DFT results

We ran DFT-r2SCAN on cubic Sn3RuMn12 (Im-3m, #229) and found that its average volume per atom is 15.5 Å^3/atom.

When AgNbSiS4 (Amm2) is calculated with r2SCAN+rVV10, the average volume per atom is 20.5 Å^3/atom.

We ran DFT-r2SCAN on monoclinic W2InYN6 (C2, #5) (spin polarisation off) and found that its average volume per atom is 14.2 Å^3/atom.

We ran DFT-r2SCAN on cubic SrKCsSi4 (P2_13, #198) and found that its average volume per atom is 31.4 Å^3/atom.

When monoclinic Al4GeO8 (P2_1/c, #14) is calculated with DFT-HSE06, the average volume per atom is 8.6 Å^3/atom.

We ran DFT-r2SCAN on monoclinic Hf2Se3 (Cc, #9) and found that its average volume per atom is 22.6 Å^3/atom.

When NbAs3O3 (P-1) (no spin) is calculated with r2SCAN+rVV10, the average volume per atom is 16.9 Å^3/atom.

We ran r2SCAN+rVV10 on triclinic Al2O5C (P-1, #2) and found that its average volume per atom is 10.1 Å^3/atom.

When monoclinic Zr5CaC3 (P2/c, #13) is calculated with DFT-r2SCAN, the average volume per atom is 18.7 Å^3/atom.

We ran DFT-r2SCAN on rhombohedral VThN3 (R3m, #160) and found that its average volume per atom is 11.9 Å^3/atom.

We ran DFT-r2SCAN on monoclinic TaGa2O3 (P2_1/c, #14) and found that its average volume per atom is 13.5 Å^3/atom.

When hexagonal InSc3N4 (P6_3/mmc, #194) is calculated with DFT-r2SCAN, the average volume per atom is 13.7 Å^3/atom.

We ran r2SCAN+rVV10 on tetragonal SnIn2ZnSb4 (I-42m, #121) and found that its average volume per atom is 32.8 Å^3/atom.

We ran DFT-r2SCAN on tetragonal NiCo3Fe4 (P4/mmm, #123) and found that its average volume per atom is 11.4 Å^3/atom.

We ran DFT-r2SCAN on rhombohedral W4Ta2Hf (R-3m, #166) and found that its average volume per atom is 17.9 Å^3/atom.

When triclinic WCrCoCaSe6 (P-1, #2) is calculated with DFT-r2SCAN, the average volume per atom is 22.3 Å^3/atom.

When orthorhombic Au2CmBr5 (Pmmn, #59) is calculated with r2SCAN+rVV10, the average volume per atom is 29.6 Å^3/atom.

When Y3S5 (P2) is calculated with r2SCAN+rVV10, the average volume per atom is 21.5 Å^3/atom.

When hexagonal ScCu3O6 (P6_3mc, #186) is calculated with DFT-r2SCAN, the average volume per atom is 10.8 Å^3/atom.

We ran r2SCAN+rVV10 on monoclinic Zr2SiSe6 (P2_1/c, #14) and found that its average volume per atom is 25.9 Å^3/atom.

We ran r2SCAN+U on MgNiRuO4 (Imma) and found that its average volume per atom is 10.9 Å^3/atom.

We ran DFT-r2SCAN on monoclinic GaAg2BO4 (P2_1/c, #14) and found that its average volume per atom is 11.2 Å^3/atom.

We ran DFT-r2SCAN on body-centered cubic Ba (spin polarisation off) and found that its average volume per atom is 65.0 Å^3/atom. As measured, Ba (Im-3m) has a volume of 62.50 Å³/atom (5 K, diffraction).

When Y3ZrO6 (R-3) is calculated with DFT-r2SCAN, the average volume per atom is 14.5 Å^3/atom.

When Hg3BeS4 (Pmn21) is calculated with DFT-r2SCAN, the average volume per atom is 22.4 Å^3/atom.

We ran r2SCAN+rVV10 on monoclinic Fe2SBr2 (C2/m, #12) and found that its average volume per atom is 20.8 Å^3/atom.

When monoclinic Ge2TeS6 (C2/c, #15) is calculated with r2SCAN+rVV10, the average volume per atom is 23.1 Å^3/atom.

When AlHf2O3 (P-1) is calculated with DFT-r2SCAN, the average volume per atom is 13.1 Å^3/atom.

When Pt4Ge (P-4m2) is calculated with DFT-r2SCAN, the average volume per atom is 15.9 Å^3/atom.

When tetragonal Ta3N4 (I-4m2, #119) is calculated with DFT-r2SCAN, the average volume per atom is 10.4 Å^3/atom.

When rhombohedral MgTeO3 (R-3, #148) is calculated with r2SCAN+rVV10, the average volume per atom is 14.6 Å^3/atom.

When monoclinic PdAs2S4 (C2/c, #15) is calculated with r2SCAN+rVV10, the average volume per atom is 23.4 Å^3/atom.